First-principles data

Crystal & Symmetry & System & measured & Functional & Remark & Result \\
\hline
orthorhombic Au$_{2}$SnS$_{3}$ & Imm2, No. 44 & on the lattice of Au2SnSe3 & - & DFT-PBEsol & - & mean distance to the nearest neighbour 2.421 Å \\
tetragonal Sr$_{2}$RuNbO$_{6}$ & P4/mmm, No. 123 & - & - & DFT-PBEsol & - & lattice constant a 5.589 Å; lattice constant c 3.966 Å; density 6.236 g/cm³; mean distance to the nearest neighbour 2.129 Å \\
hexagonal Al$_{2}$InGaO$_{6}$ & P$\bar{6}$m2, No. 187 & - & - & SevenNet-0+D3(BJ) (machine-learned potential) & without LO-TO splitting & highest zone-center phonon 834 cm⁻¹ \\
GaAl3S6 & R-3 & - & - & vdW-DF-cx & - & hole mass (harmonic mean over directions) 0.702 m_e \\
Mg2Hg3Zn3S8 & P3m1 & - & - & HSE06@PBE & - & calculated smallest direct gap 1.278 eV \\
orthorhombic CoNi$_{3}$Si$_{8}$ & Pmmm, No. 47 & at 10 GPa & - & DFT-PBEsol & - & volume 12 Å³ per atom \\
hexagonal tin antimonide (SnSb) & P6$_{3}$/mmc, No. 194 & - & SnSb (Fm-3m): volume 28.79 Å³/atom (diffraction) & DFT-PBE & - & volume 30 Å³ per atom \\
monoclinic AuTeI & P2$_{1}$/c, No. 14 & +3% biaxial strain in the (010) plane & - & r2SCAN+rVV10 & doubtful: it includes the strain energy of another functional's geometry & energy relative to the unstrained cell 4.490 meV/atom \\
TaWAl & P-6m2 & - & - & DFT-PBEsol & - & density of states at the Fermi level 0.617 states/eV per atom; mean Fermi velocity 4.933 10⁵ m/s \\
V$_{2}$CP MAX phase & - & - & - & LAK & - & volume 11 Å³ per atom \\
anti-CdCl2-type cesium oxide & R$\bar{3}$m, No. 166 & +2.4% biaxial strain in the (0001) plane & unstrained Cs2O (R-3m): smallest direct gap 2.2 eV (powder, 4.2 K, optical absorption) & HSE06@PBE & - & calculated smallest direct gap 2.920 eV \\
ScCoAl & Amm2 & - & - & DFT-PBE & - & formation energy -0.5 eV per atom \\
orthorhombic ZrTiSi$_{2}$ & Pmmm, No. 47 & - & - & DFT-PBEsol & - & transverse speed of sound in a polycrystal 3.164 km/s; elastic Debye temperature 420.7 K \\
tetragonal Nb$_{2}$CN & P4/nmm, No. 129 & -2.4% uniaxial strain along [001] & - & DFT-r2SCAN & - & lattice constant a 3.152 Å; lattice constant c 8.720 Å; density 8.121 g/cm³; mean distance to the nearest neighbour 2.167 Å; shortest distance from N to its first shell of neighbours 2.197 Å; longest distance from N to its first shell of neighbours 2.229 Å \\
L12 Pd$_{3}$Fe & Pm$\bar{3}$m, No. 221 & +2.4% biaxial strain in the (001) plane, other dimensions held & unstrained Pd3Fe (Cu3Au type, Pm-3m): saturation moment per atom 1 μB (approximate value) & DFT-PBEsol & - & magnetic moment 1.1 μB per atom \\
monoclinic TiNb$_{2}$TaC$_{4}$ & P2/m, No. 10 & -0.8% biaxial strain in the (010) plane & - & DFT-PBE & - & volume 11 Å³ per atom \\
rhombohedral TmPrFe$_{4}$Co$_{13}$ & R3m, No. 160 & - & - & DFT-PBE & - & lattice constant a 8.355 Å; lattice constant c 12.23 Å \\
Sr2ZrTiO6 & Pmm2 & at 6 GPa & - & DFT-PBEsol & - & volume 13 Å³ per atom \\
Mg3CuO4 & Pm-3m & on the lattice of Mg3CdO4 & - & DFT-r2SCAN & - & elastic constant C44 114.4 GPa; largest spin moment on one atom 0.174 μB; Poisson's ratio (Hill average) 0.219; longitudinal speed of sound in a polycrystal 6.816 km/s; transverse speed of sound in a polycrystal 4.090 km/s; elastic Debye temperature 613.3 K \\
rhombohedral Zn$_{5}$STe$_{4}$ & R3m, No. 160 & - & - & PET-MAD-S 1.6 (machine-learned potential) & - & formation energy -0.6 eV per atom \\
monoclinic Co$_{7}$Cu & C2/m, No. 12 & +1% uniaxial strain along [001] & - & WC & - & density of states within about 0.2 eV of the Fermi level 1.083 states/eV per atom; spin polarisation near the Fermi level -71.96 %; largest spin moment on one atom 1.670 μB \\
LaTeF & P4/nmm & - & - & PBE+D3 & - & hole mass (harmonic mean over directions) 0.384 m_e \\
rhombohedral Al$_{2}$Ga$_{2}$PAs$_{3}$ & R3m, No. 160 & - & - & SevenNet-0 (machine-learned potential) & - & volume 23 Å³ per atom \\
Pt3SSe4Te & - & isolated sheet, +1.6% uniaxial strain along a shortest lattice vector, other dimensions held & - & DFT-PBEsol & - & energy relative to the unstrained cell 2.254 meV/atom; uniaxial stress, positive in tension 1.165 N/m \\